Computed values

Q: What does PBE+D3(BJ) give for Ti2Pd3AlCl2 [I-4m2]?
A: The lattice constant a is 3.364 Å, the lattice constant c is 25.88 Å, the density is 5.815 g/cm³ and the mean distance to the nearest neighbour is 2.473 Å.

Q: What does PBE+U give for MgAg2CrF7 [Imma]?
A: The lattice constant a is 7.393 Å, the lattice constant b is 10.44 Å and the lattice constant c is 7.841 Å.
In the lab, MgAg2CrF7 (Imma) shows a = 7.275, b = 10.313, c = 7.706 Å (powder, on the paper's own axes).

Q: What does DFT-r2SCAN give for 10H-ZnS (-0.8% biaxial strain in the (0001) plane)?
A: The lattice constant a is 3.778 Å, the lattice constant c is 31.27 Å, the density is 4.184 g/cm³, the mean distance to the nearest neighbour is 2.323 Å, the shortest distance from S to its first shell of neighbours is 2.322 Å and the longest distance from S to its first shell of neighbours is 2.334 Å.
Measurements on unstrained ZnS (wurtzite 10H, P63mc) find a = 3.824, c = 31.2 Å. Measurements on unstrained ZnS (wurtzite, P63mc) find a density of 4 g/cm³ (293 to 298 K).

Task: estimate the DFT-PBE result for Sn2Si6C7Ge [P3m1] (+1.6% biaxial strain in the (0001) plane).
Answer: lattice constant a 3.339 Å, lattice constant c 22.11 Å, density 4.376 g/cm³, mean distance to the nearest neighbour 1.978 Å, shortest distance from Ge to its first shell of neighbours 2.292 Å and longest distance from Ge to its first shell of neighbours 2.409 Å

Q: What does DFT-PBE give for Mg2SnGeO6 [R3]?
A: The lattice constant a is 5.181 Å, the lattice constant c is 14.04 Å, the density is 5.130 g/cm³, the mean distance to the nearest neighbour is 1.977 Å, the shortest distance from O to its first shell of neighbours is 1.898 Å and the longest distance from O to its first shell of neighbours is 2.250 Å.

Task: estimate the rev-vdW-DF2 result for MnI2 [C2/m] (+1.2% uniaxial strain along [010]).
Answer: lattice constant a 7.088 Å, lattice constant b 4.132 Å, lattice constant c 6.727 Å, density 5.204 g/cm³, mean distance to the nearest neighbour 2.887 Å and shortest distance from Mn to its first shell of neighbours 2.887 Å
In experiments on unstrained MnI2 (CdI2 type, P-3m1), the density is 5.01 g/cm³ (from X-ray lattice parameters, X-ray diffraction).

Task: estimate the DFT-PBE result for Cs2MnFeS4 [Imm2] (-3% biaxial strain in the (001) plane) (remark: not the ground state).
Answer: lattice constant a 6.987 Å, lattice constant b 11.79 Å, lattice constant c 5.488 Å, density 3.710 g/cm³, mean distance to the nearest neighbour 2.493 Å and shortest distance from Fe to its first shell of neighbours 2.210 Å

Task: estimate the DFT-PBE result for CdHg2Te3 [C2] (+1.5% uniaxial strain along [100]).
Answer: lattice constant a 8.022 Å, lattice constant b 4.886 Å, lattice constant c 10.51 Å, density 7.247 g/cm³, mean distance to the nearest neighbour 2.742 Å and shortest distance from Te to its first shell of neighbours 2.718 Å

Task: estimate the DFT-PBE result for Ge2N2O [Cmc21].
Answer: lattice constant a 9.432 Å, lattice constant b 5.838 Å, lattice constant c 5.179 Å, density 4.408 g/cm³ and mean distance to the nearest neighbour 1.805 Å
Experimentally, it has a = 9.312, b = 5.755, c = 5.105 Å (time-of-flight neutron diffraction, on the paper's own axes).

Q: What does rev-vdW-DF2 give for 2H-WTe2 [P63/mmc] (-0.75% biaxial strain in the (0001) plane)?
A: The lattice constant a is 3.509 Å, the lattice constant c is 14.17 Å, the density is 9.654 g/cm³, the mean distance to the nearest neighbour is 2.732 Å, the shortest distance from Te to its first shell of neighbours is 2.732 Å and the longest distance from Te to its first shell of neighbours is 2.732 Å.
Measurements on unstrained WTe2 (Pmn21) find a density of 9.43 g/cm³.

Task: estimate the DFT-r2SCAN result for Ge3Sb2S3Te3 [Cm].
Answer: lattice constant a 13.03 Å, lattice constant b 5.889 Å, lattice constant c 8.901 Å, density 4.990 g/cm³, mean distance to the nearest neighbour 2.557 Å and β of the conventional cell 113.6 °

Q: What does DFT-PBEsol give for Al2NP [P3m1]?
A: The lattice constant a is 3.457 Å, the lattice constant c is 5.775 Å, the density is 2.749 g/cm³, the mean distance to the nearest neighbour is 2.025 Å, the shortest distance from N to its first shell of neighbours is 1.898 Å and the longest distance from N to its first shell of neighbours is 2.051 Å.

Q: What does DFT-PBEsol give for O3-NaScO2 [R-3m] (+1.5% biaxial strain in the (0001) plane)?
A: The lattice constant a is 3.198 Å, the lattice constant c is 16.11 Å, the density is 3.489 g/cm³, the mean distance to the nearest neighbour is 2.217 Å, the shortest distance from Sc to its first shell of neighbours is 2.142 Å and the longest distance from Sc to its first shell of neighbours is 2.142 Å.
In the lab, unstrained NaScO2 (R-3m) shows a = 3.166, c = 16.27 Å (diffraction).

Q: What does DFT-PBE give for Hf3BC2 [I4/mmm] (at 16 GPa)?
A: The lattice constant a is 3.264 Å, the lattice constant c is 13.81 Å, the density is 12.87 g/cm³ and the mean distance to the nearest neighbour is 2.269 Å.

Q: What does DFT-PBE give for CsSnClI2 [Pmmm] (-0.5% uniaxial strain along [010])?
A: The lattice constant a is 4.661 Å, the lattice constant b is 5.507 Å, the lattice constant c is 8.528 Å, the density is 4.103 g/cm³, the mean distance to the nearest neighbour is 3.227 Å and the shortest distance from Cl to its first shell of neighbours is 2.753 Å.

Q: What does DFT-PBEsol give for Na3PAs2Br2 [Fmm2]?
A: The lattice constant a is 8.206 Å, the lattice constant b is 12.73 Å, the lattice constant c is 8.706 Å, the density is 2.992 g/cm³ and the mean distance to the nearest neighbour is 2.631 Å.

Q: What does DFT-r2SCAN give for CaIrS2O [Cmcm] (at 2.5 GPa)?
A: The lattice constant a is 3.589 Å, the lattice constant b is 11.12 Å, the lattice constant c is 7.964 Å, the density is 6.529 g/cm³, the mean distance to the nearest neighbour is 2.257 Å and the shortest distance from Ir to its first shell of neighbours is 2.166 Å.

Q: What does PBE+U give for EuGeS3 [P-1]?
A: The lattice constant a is 8.555 Å, the lattice constant b is 8.639 Å and the lattice constant c is 11.98 Å.
Experimentally, EuGeS3 (P-1) has a = 8.389 Å (triclinic cell in reduced order a<b<c, on the paper's own axes).

Q: What does DFT-PBEsol give for Ni6AuHg [P-6m2] (+0.75% biaxial strain in the (11-20) plane)?
A: The lattice constant a is 5.219 Å, the lattice constant c is 4.247 Å, the density is 12.52 g/cm³, the mean distance to the nearest neighbour is 2.493 Å, the shortest distance from Ni to its first shell of neighbours is 2.432 Å and the longest distance from Ni to its first shell of neighbours is 2.787 Å.

Task: estimate the DFT-PBEsol result for GeSi2O6 [C222] (-1.6% biaxial strain in the (010) plane).
Answer: lattice constant a 5.089 Å, lattice constant b 9.266 Å, lattice constant c 5.604 Å, density 2.825 g/cm³, mean distance to the nearest neighbour 1.635 Å and shortest distance from Si to its first shell of neighbours 1.614 Å

Q: What does PBE+U give for Ba4V2O7 [P21/c]?
A: The lattice constant a is 7.101 Å, the lattice constant b is 5.930 Å, the lattice constant c is 11.79 Å and the β of the conventional cell is 114.7 °.

Q: What does DFT-PBE give for SnSiO4 [P21]?
A: The lattice constant a is 5.295 Å, the lattice constant b is 4.869 Å, the lattice constant c is 7.740 Å, the density is 3.509 g/cm³, the mean distance to the nearest neighbour is 1.745 Å and the β of the conventional cell is 90.05 °.

Q: What does PBE+U give for CuNiGe2O6 [C2/c]?
A: The lattice constant a is 10.69 Å, the lattice constant b is 9.140 Å, the lattice constant c is 5.542 Å and the β of the conventional cell is 114.3 °.

Task: estimate the DFT-PBEsol result for Bi2O2Se [I4/mmm] (+1.5% uniaxial strain along [001]).
Answer: lattice constant a 3.863 Å, lattice constant c 12.33 Å, density 9.546 g/cm³, mean distance to the nearest neighbour 2.508 Å, shortest distance from Se to its first shell of neighbours 3.273 Å and longest distance from Se to its first shell of neighbours 3.863 Å
Experiment gives unstrained Bi2O2Se (tetragonal layered, I4/mmm) a = 3.88, c = 12.16 Å.